Computed values

Compound & Space group & Case & Theory & Remark & Result & experiment \\
\hline
Ba$_{3}$Au$_{2}$Zn$_{2}$P$_{4}$ & #164 & neutral Au vacancy, 33-atom supercell, referenced to the pure elements & r2SCAN+SOC & doubtful: it includes the strain energy of another functional's geometry & defect formation energy 0.84 eV & - \\
Zr$_{2}$CoNiSb$_{2}$ & #43 & - & PBEsol+DMFT & - & long-time d-shell moment in the paramagnet (maximum over sites) 0.097 Bohr magnetons; highest instantaneous on-site magnetic moment of the d electrons 1.357 Bohr magnetons & - \\
Li$_{2}$ThAs$_{2}$ & #164 & substitutional Te on the As site, on 1 of 18 sublattice sites & HSE06 hybrid DFT & doubtful: it includes the strain energy of another functional's geometry & substitutional energy 0.22 eV & - \\
ReSeTe & - & S substituting for Se (site 1 of 2) in a sheet, 1 in 12 & SCAN+rVV10 & doubtful: it includes the strain energy of another functional's geometry & substitutional energy -0.43 eV & - \\
RuCoNi & C2/m & (100) surface, 5.2 Å film & HSE06 hybrid DFT & doubtful & electron work function 3.79 eV & - \\
LaTaN2O & P21/m & (010) surface, 5.8 Å film & TM & - & calculated E$_{g}$ 2.12 eV & bulk LaTaN2O (C2/m): band gap 1.99 eV (powder, diffuse reflectance) \\
sodium yttrium chloride (Na$_{3}$YCl$_{6}$) & #148 & - & r2SCAN meta-GGA & - & incompressibility 23 GPa & - \\
Cu2CdGeS3Se & Cm & - & PET-OMAD-S (machine-learned potential) & - & lowest optical phonon frequency at Γ (imaginary shown as negative) 53.39 1/cm & - \\
PbCd$_{4}$Te$_{5}$ & #44 & - & HSE12 & - & calculated E$_{g}$ (direct) 2.267 eV & - \\
TiVPt3Si5 & P3m1 & Ag substituting for Pt (site 3 of 3), 1 in 9 & r2SCAN+rVV10 & - & density of electronic states g(E) within roughly 0.4 eV on either side of the Fermi level 0.536 states/eV per atom; spin polarization near E$_{F}$ 16.63 %; total spin moment per cell 5.598 Bohr magnetons; maximum atom-resolved spin moment 1.684 Bohr magnetons & - \\
TiCu$_{3}$O$_{4}$ (010) & #8 & 5.9 Å thin film & HISS & - & calculated E$_{g}$ 0.15 eV & bulk TiCu3O4 (phase not stated): optical gap 2.15 eV (powder, Tauc plot with exponent 1/2, UV-Vis DRS Tauc plot) \\
CaCoOS & #36 & neutral Co self-interstitial, 32-atom supercell, referenced to the pure elements & DFT (PBEsol) & - & defect formation energy 1.78 eV & - \\
BeNaAgSiSe$_{4}$ & #82 & - & r2SCAN meta-GGA & - & effective mass of electrons 0.19 m_0 & - \\
Ba$_{4}$Ru$_{3}$O$_{10}$ & #64 & - & r2SCAN meta-GGA & - & density of electronic states g(E) within roughly 0.4 eV on either side of the Fermi level 0.324 states/eV per atom; spin polarization near E$_{F}$ -54.56 %; maximum atom-resolved spin moment 1.070 Bohr magnetons & ordered moment 1 μB (for Ru, neutron powder diffraction) \\
NiAu$_{2}$ (110) & #139 & 4.0 Å thin film & PBEsol+DMFT & - & long-time d-shell moment in the paramagnet (maximum over sites) 0.757 Bohr magnetons; highest instantaneous on-site magnetic moment of the d electrons 1.038 Bohr magnetons; quasiparticle mass enhancement 5.959 & - \\
NbCr$_{2}$Mn$_{3}$Ru$_{6}$ & #12 & - & HSE06 hybrid DFT & - & calculated E$_{g}$ 0.00 eV & - \\
MgCdSeTe (11$\bar{2}$0) & #160 & 11.0 Å thin film & HISS+SOC & - & VBM depth below vacuum 6.07 eV & - \\
LaRhGe & #194 & - & DFT (PBEsol) & - & lowest optical phonon frequency at Γ (imaginary shown as negative) 62.41 1/cm & - \\
W$_{4}$Ni$_{9}$ & #166 & neutral W vacancy (16-fold site), 52-atom host supercell & SG4 & - & density of electronic states g(E) within roughly 0.4 eV on either side of the Fermi level 1.217 states/eV per atom & - \\
chalcopyrite silver thioaluminate & - & substitutional Fe on the Al site, x_Fe = 10% & r2SCAN meta-GGA & - & total spin moment per cell 5 Bohr magnetons; maximum atom-resolved spin moment 3.685 Bohr magnetons & - \\
LaIr$_{2}$Al$_{2}$ (100) & #129 & 12.8 Å thin film & r2SCAN+D3(BJ) & - & electron work function 3.92 eV & - \\
Ga$_{8}$P$_{2}$As$_{5}$Sb & #6 & substitutional Zn on the Ga site (site 5 of 8), on 1 of 16 sublattice sites & HSE06 hybrid DFT & doubtful: it includes the strain energy of another functional's geometry & substitutional energy 0.83 eV & - \\
Sr$_{3}$Ir$_{4}$Sn$_{4}$ & #121 & neutral Ir-on-Sn antisite, 33-atom host supercell & r2SCAN+SOC & - & density of electronic states g(E) within roughly 0.4 eV on either side of the Fermi level 0.433 states/eV per atom & - \\
InAl$_{4}$As$_{4}$Sb (11$\bar{2}$0) & #160 & 6.2 Å thin film & HSE06 hybrid DFT & - & calculated E$_{g}$ (direct) 0.818 eV & - \\
MgZn3Sn2O8 & Imm2 & neutral Zn vacancy (6-fold site), 28-atom cell & r2SCAN meta-GGA & - & maximum atom-resolved spin moment 0.337 Bohr magnetons & - \\
Sc$_{6}$PtS$_{2}$ & #189 & - & SevenNet-0 (machine-learned potential) & - & G$_{Hill}$ 31.87 GPa; Hill Young's modulus E$_{H}$ 86.86 GPa; elastic stiffness coefficient c$_{11}$ 133.8 GPa; elastic stiffness coefficient c$_{12}$ 81.90 GPa; elastic stiffness coefficient c$_{13}$ 87.72 GPa; elastic stiffness coefficient c$_{33}$ 178.2 GPa & - \\
chalcopyrite zinc tin nitride (110) & #122 & 8.4 Å thin film & DFT (PBEsol) & - & electron affinity χ 5.00 eV & - \\
YHg$_{3}$ & #194 & - & DFT (PBEsol) & - & density of electronic states g(E) within roughly 0.4 eV on either side of the Fermi level 0.514 states/eV per atom & - \\
Si11C & Pmm2 & As substituting for Si (site 5 of 7), 1 in 44 & SevenNet-0 (machine-learned potential) & - & substitutional energy -0.40 eV & - \\
PdPt$_{2}$NiGe$_{2}$ (11$\bar{2}$0) & #156 & 6.0 Å thin film & DFT (PBEsol) & - & electron work function 4.91 eV & - \\
Mg2Pd3Sn & P-3m1 & (10-10) surface, 11.7 Å film & r2SCAN meta-GGA & - & density of electronic states g(E) within roughly 0.2 eV on either side of the Fermi level 0.355 states/eV per atom & - \\
Zr$_{5}$Co$_{2}$Ga & #140 & substitutional Pb on the Ga site, on 1 of 4 sublattice sites & DFT (PBEsol) & - & substitutional energy 0.67 eV & - \\